DFT results

According to HSE06@PBE, a sheet of Sb4Se3S3 (remark: doubtful) has an electron affinity of 3.55 eV.
According to GGA-PBE, P2OTe2 [P4/nmm] has a volume of 21.1 Å³/atom.
At the MACE-MPA-0+D3(BJ) (machine-learned potential) level, hexagonal MoSSe [P-6m2, no. 187] (-2% equibiaxial strain in (0001)) shows a lowest optical phonon at the zone centre (negative if imaginary) of 18.70 cm⁻¹.
At the GGA-PBEsol level, rock-salt KF (+1% [111] uniaxial strain) shows a lattice constant a of 5.316 Å, a density of 2.569 g/cm³, a mean distance to the nearest neighbour of 2.658 Å, a shortest distance from F to its first shell of neighbours of 2.658 Å, a longest distance from F to its first shell of neighbours of 2.658 Å and a mean transverse strain of -0.323 %. When unstrained KF (Fm-3m) is measured, a = 5.33 Å. When unstrained KF (NaCl type, Fm-3m) is measured, the density is 2.48 g/cm³ (293 K).
At the LDA level, monoclinic NaCrO2 [C2/m, no. 12] shows a largest spin moment on one atom of 2.886 μB.
At the WC level, cubic Zr3N4 [Fd-3m, no. 227] shows a formation energy of -1.64 eV/atom.
At the GGA-PBE level, trigonal In3As2Sb [P3m1, no. 156] shows a formation energy of -0.20 eV/atom.
At the MACE-MPA-0 (machine-learned potential) level, hexagonal CsK2 [P63/mmc, no. 194] (-1% equibiaxial strain in (0001)) shows an energy relative to the unstrained cell of 0.509 meV/atom and a mean in-plane stress, positive in tension of -0.093 GPa.
At the r²SCAN level, trigonal Rb4TiPtBr12 [P-3m1, no. 164] shows a computed smallest direct gap of 1.625 eV.
At the CHGNet 0.3.0 (machine-learned potential) level, monoclinic AlB7N8 [Cm, no. 8] (+2% equibiaxial strain in (001)) shows an energy relative to the unstrained cell of 8.905 meV/atom and a mean in-plane stress, positive in tension of 10.94 GPa.
At the GGA-PBEsol level, cubic SnSiO4 [F-43m, no. 216] shows an electron effective mass of 0.48 m_e.
At the GGA-PBE level, MgGeN2 [R-3m] shows a computed band gap of 2.25 eV. Experimentally, MgGeN2 (Pna21) has a band gap of 4.28 eV (film, optical transmittance).
At the GGA-PBE level, Ti2SiGe [Pmmm] (-3% uniaxial strain along [001]) shows a density of states within about 0.2 eV of the Fermi level of 0.568 states/eV per atom.
According to PET-MAD-S 1.6 (machine-learned potential), rhombohedral K6NbVSe8 [R3, no. 146] has an elastic constant C44 of 8.83 GPa, a Poisson's ratio (Hill average) of 0.367, a longitudinal speed of sound in a polycrystal of 2.727 km/s, a transverse speed of sound in a polycrystal of 1.248 km/s and an elastic Debye temperature of 132.0 K.
At the GGA-PBE level, monoclinic SeSi3O8 [C2, no. 5] shows a formation energy of -2.07 eV/atom.
At the LDA level, a sheet of ZrPtS2Se2 (+1.5% biaxial strain in its plane) shows an energy relative to the unstrained cell of 4.273 meV/atom and a mean in-plane stress, positive in tension of 1.292 N/m.
At the GGA-PBE level, tetragonal TaWO4 [P-421m, no. 113] (+1.5% [100] uniaxial strain) shows a density of states within about 0.4 eV of the Fermi level of 0.365 states/eV per atom.
At the GGA-PBE level, rhombohedral Pd3GaBiS2 [R-3m, no. 166] (+1.5% equibiaxial strain in (10-10)) shows a lattice constant c of 14.75 Å, a density of 7.979 g/cm³, a mean distance to the nearest neighbour of 2.535 Å, a shortest distance from Bi to its first shell of neighbours of 2.939 Å, a longest distance from Bi to its first shell of neighbours of 2.965 Å and a strain normal to the (10-10) plane of -1.571 %.
At the GGA-PBEsol level, orthorhombic MgNiZn [Imma, no. 74] (-0.75% [100] uniaxial strain) shows a computed band gap of 0.00 eV.
At the rev-vdW-DF2 level, monoclinic MoTiSe3Te [P21/m, no. 11] (lattice parameters set to HfTiSe3Te values) shows a density of states within about 0.4 eV of the Fermi level of 0.451 states/eV per atom.
At the GGA-PBEsol level, TaVC2 [P4/mmm] shows an elastic constant C13 of 120.7 GPa, an elastic constant C33 of 740.9 GPa, an elastic constant C44 of 186.1 GPa, a Poisson's ratio (Hill average) of 0.220, a longitudinal speed of sound in a polycrystal of 7.715 km/s and a transverse speed of sound in a polycrystal of 4.623 km/s.
At the LDA level, tetragonal MgCuO2 [P4mm, no. 99] (at 8 gigapascals) (remark: doubtful) shows a density of states within about 0.4 eV of the Fermi level of 0.241 states/eV per atom.
According to MACE-MPA-0 (machine-learned potential), orthorhombic In3PSb2 [Imm2, no. 44] has a volume of 32.5 Å³/atom.
At the GGA-PBEsol level, trigonal AuNiSn2 [P-3m1, no. 164] shows a volume of 19.4 Å³/atom.
According to PET-MAD-S 1.6 (machine-learned potential), Al6P2As3Sb [Cm] (+1.6% uniaxial strain along [001], other dimensions held) has a lowest optical phonon at the zone centre (negative if imaginary) of 81.39 cm⁻¹.
At the LDA level, KHF2 [I4/mcm] (+2.4% biaxial strain in the (110) plane) shows an energy relative to the unstrained cell of 2.334 meV/atom and a mean in-plane stress, positive in tension of 1.746 GPa.
According to SevenNet-l3i5 (machine-learned potential), rock-salt TiN (+2.4% equibiaxial strain in (001)) has a lowest optical phonon at the zone centre (negative if imaginary) of 416.9 cm⁻¹.
According to HSEsol, hexagonal Sc2Fe2N3Cl3 [P-6m2, no. 187] (remark: not the ground state) has a computed band gap of 0.00 eV.
At the HSEsol level, rhombohedral GaB4N5 [R3m, no. 160] shows a computed band gap of 3.49 eV.
At the GGA-PBE level, tetragonal LiCoO2 [P4/mmm, no. 123] shows a volume of 8.2 Å³/atom. Experiment gives LiCoO2 (R-3m) a volume of 8.04 Å³/atom (298 K, diffraction).
According to r²SCAN, orthorhombic Ba3ZrNb2O9 [Cmmm, no. 65] has a formation energy of -3.32 eV/atom.
At the MACE-MPA-0 (machine-learned potential) level, rhombohedral AlGaSe3 [R32, no. 155] shows an elastic constant C44 of 17.02 GPa, a Poisson's ratio (Hill average) of 0.345, a longitudinal speed of sound in a polycrystal of 4.351 km/s, a transverse speed of sound in a polycrystal of 2.116 km/s and an elastic Debye temperature of 254.3 K.